YBiO4 (I41/amd) by GGA-PBEsol → atomic volume 15.4 Å³/atom
cubic CoV (Pm-3m), +1% uniaxial strain along [110] by LAK → net magnetization 0.99 Bohr magnetons per atom
Ru2Al3 (I4/mmm) by PBEsol+DMFT → theoretical VBM–CBM gap 0.00 eV
triclinic AsSBr (P-1) by RPA@r2SCAN (remark: doubtful: it includes the strain energy of another functional's geometry) → formation energy -0.35 eV atom⁻¹
cubic zirconia by LDA (remark: doubtful: it includes the strain energy of another functional's geometry) → formation energy -3.84 eV atom⁻¹; vs measured: ZrO2 (α, P21/c): formation enthalpy -1097.5 kJ/mol (298 K)
monoclinic Hf<sub>2</sub>TiO (Cc), on the lattice of Hf2ZrO by r²SCAN → incompressibility 110 GPa
tetragonal Sc<sub>2</sub>Ag (I4/mmm) by MS1 → atomic volume 22.2 Å³/atom
orthorhombic Ag<sub>5</sub>PO<sub>4</sub>F<sub>2</sub> (Amm2) by SevenNet-l3i5+D3(BJ) (machine-learned potential) (remark: without LO-TO splitting) → ω<sub>max</sub>(Γ) 936 cm^-1
beta-krypton difluoride (P4<sub>2</sub>/mnm) by rVV10 (remark: without LO-TO splitting) → ω<sub>max</sub>(Γ) 494 cm^-1
cubic aluminum phosphide (F-43m), on the lattice of AlAs by r²SCAN → average nearest-neighbor distance 2.459 angstrom, mean distance d<sub>avg</sub> of the 4 nearest atoms from the P site 2.459 angstrom
Fe5Pd6Ge (Immm), on the lattice of Fe5Ni6Ge by r²SCAN → net magnetization 1.34 Bohr magnetons per atom
tetragonal BaCuPS<sub>4</sub> (I-4), +4.5% biaxial strain in the (001) plane by HSE → unit cell dimension a 7.110 angstrom, c-axis length 7.432 angstrom, density 3.183 g/cm^3, average nearest-neighbor distance 2.261 angstrom, distance from sulfur to the closest atom in its first coordination shell 2.056 angstrom, longest S bond length in the first coordination shell 2.357 angstrom
monoclinic NbWS<sub>4</sub> (P2/m) by r2SCAN+D3(BJ) → formation energy -0.95 eV atom⁻¹
tetragonal W<sub>2</sub>Ni<sub>6</sub>SiGe<sub>3</sub> (I4mm) by r²SCAN → formation energy -0.02 eV atom⁻¹
CoGe4 (P3121) by WC → DOS within ~0.4 eV of E<sub>F</sub> 0.263 states/eV per atom
purple plague (AuAl2) (Fm-3m) by PET-OMAD-S (machine-learned potential) → atomic volume 18.0 Å³/atom; vs measured: volume 18.00 Å³/atom (diffraction)